Calculated properties

We ran r²SCAN on the (110) surface of NiZnAl4 in P4/nbm (no spin) and found that its specific surface energy is 1.12 J m-2.
We ran r²SCAN+U+rVV10 on 2H-BaNiO3 in P63/mmc (temperature: 300) and found that its largest eigenvalue of κ$_{lat}$ (r2SCAN+U, phonon BTE, T = 300 K) is 44.13 W/(m·K), its average lattice thermal conductivity of the isotopically pure crystal at room temperature (BTE, r2SCAN+U) is 17.95 W/(m·K), its four-phonon scattering fraction for heat-carrying modes at room temperature from the Boltzmann transport equation with r2SCAN+U is 15.3 %, its r2SCAN+U BTE phonon MFP at 50% thermal conductivity accumulation at room temperature is 21.4 nm, its κ$_L$ along a at room temperature (BTE, r2SCAN+U) is 3.29 W/(m·K) and its b-axis lattice thermal conductivity κ$_l$ at room temperature from Boltzmann transport theory at the r²SCAN+U level is 3.29 W/(m·K).
In the lab, PtSb (P63/mmc) shows a superconducting temperature of 2.1 K (B8_1). We ran Eliashberg theory (on r²SCAN's linear response, with PBEsol's spin-orbit correction) on NiAs-type PtSb (spin-orbit: if heavy) and found that its isotropic Eliashberg T$_c$ is 2.0 K, its T$_c$ (anisotropic Eliashberg, r2SCAN, any SOC correction included) is 2.5 K, its electron-phonon coupling constant λ is 0.68, its α²F-weighted log-average phonon energy from r2SCAN, including any correction for SOC is 8.1 meV, its Sommerfeld coefficient γ (r2SCAN, SOC-corrected where applicable) is 3.68 mJ/(mol K²) and its London magnetic penetration depth of the defect-free crystal (r2SCAN plus any SOC correction) is 42 nm.
When GdY$_3$O$_6$ in Ia$\bar{3}$ is calculated with r²SCAN, the incompressibility is 148 GPa.
We ran phonons at Γ and the response to a field (r²SCAN) on NaInBiSb3 in Pnma (temperature: 600, bands: hse06, carriers: electrons, doping: 19) and found that its zero-frequency dielectric constant ε(0) given to AMSET is 19.2 and its polar phonon effective energy ħω_eff is 11 meV.
Measurements on PbO2 (P42/mnm) find a cohesive energy of 3.34 eV per atom (heats of formation). Measurements on PbO2 (plattnerite (tetragonal), P42/mnm) find a density of 9.4 g/cm³. We ran r²SCAN on pyrite-type lead dioxide and found that its ρ$_{calc}$ is 10.24 g cm⁻³, its energy relative to competing phases is 34 meV atom⁻¹, its cohesive energy (E$_{coh}$) is 3.72 eV/atom and its DOS at the Fermi level is 0.05 per eV per atom.
When Sr$_6$Mg$_{23}$Cd in Fm$\bar{3}$m is calculated with r²SCAN, at 300 K with vibrations, the V(300 K) from r2SCAN with phonon contributions is 28.63 Å^3/atom.
We ran r²SCAN, from the optical spectrum on Cu3ZnS8 in R-3 and found that its ω$_p$,intra is 3.49 eV.
We ran r²SCAN with the gap of HSE06, with independent particles on AuI (gold(I) iodide) in P4$_2$/ncm and found that its 193 nm k value of the film is 1.55 and its n$_{film}$(193 nm) is 1.63.
When ScZrN$_2$ in P6$_3$/mmc is calculated with PBEsol, the magnetic moment per atom is 0.00 μB/atom.
We ran r²SCAN on a (10$\bar{1}$0)-oriented Lu$_5$Ir$_3$ surface in P6$_3$/mcm and found that its specific surface energy is 1.40 J m-2.
When Co$_3$RhSn$_3$Ge$_3$Te$_6$ in R3 is calculated with r²SCAN's bands fitted to HSE06's (with spin-orbit coupling), the band gap used in the calculation (HSE06 with spin-orbit coupling) is 0.83 eV.
When ordered Hf$_{0.5}$Zr$_{0.5}$Si in Amm2 (spin-orbit: if heavy) is calculated with the bands' velocities (r²SCAN, with PBEsol's spin-orbit correction), the plasma frequency (r2SCAN, with any SOC correction) is 3.54 eV.
We ran r²SCAN with the gap of HSE06, with independent particles on Mn$_3$ScO$_6$ in Ibca and found that its 193 nm k value of the film is 1.00 and its n$_{film}$(193 nm) is 2.42.
We ran r²SCAN on ScTaCN in P4/nmm and found that its incompressibility is 270 GPa.
We ran r²SCAN on Sc$_3$C$_2$O in P$\bar{3}$m1 and found that its heat of formation is -1.47 eV/atom.
We ran r²SCAN on MnP-type IrSi in Pnma and found that its incompressibility is 228 GPa.
When CuTaMoO$_6$ in P2$_1$ is calculated with r²SCAN, the average volume per atom is 11.8 Å^3/atom.
In experiments on GeO2 (rutile, P42/mnm), the band gap is 4.68 eV. We ran HSE06 on α-PbO2-type germania in Pbcn and found that its computed energy band gap is 3.98 eV.
When LiAlSi$_7$As$_2$ in C2/m is calculated with HSE06, the computed minimum direct band gap is 1.23 eV.
When Pb$_4$AsSe$_3$ in Pm$\bar{3}$m is calculated with r²SCAN+rVV10, the heat of formation is -0.47 eV/atom.
We ran r²SCAN, for the best-conducting or the mean polarisation on Ca3Sc4O8 in Cmcm and found that its ħω_p of the lowest plasmon (most conductive polarisation or polarisation average) is 2.16 eV.
When a (11$\bar{1}$)-oriented Ni$_{14}$O$_{15}$ surface in C2/m is calculated with r²SCAN, the E$_{vac}$ − E$_F$ is 4.99 eV.
Experimentally, ZnGeAs2 (I-42d) has a thermal conductivity of 11 W/(m K) (300 K). We ran HSE06 on chalcopyrite zinc germanium arsenide (temperature: 300) and found that its largest eigenvalue of the κ$_l$ tensor at room temperature (HSE06 + BTE) is 19.93 W/(m·K), its orientation-averaged phonon thermal conductivity at room temperature excluding phonon-isotope scattering (BTE with the HSE06 hybrid functional) is 19.85 W/(m·K), its 4ph share of the total scattering rate of heat-carrying phonons at room temperature (HSE06 phonon BTE) is 8.5 %, its Λ at κ$_{cum}$/κ$_L$ = 0.5 (HSE06 phonon BTE, 300 K) is 230.4 nm, its lattice contribution to the a-axis thermal conductivity at room temperature (HSE06 + BTE) is 18.98 W/(m·K) and its lattice contribution to the thermal conductivity along b at room temperature (Boltzmann transport, HSE06 hybrid functional) is 18.98 W/(m·K).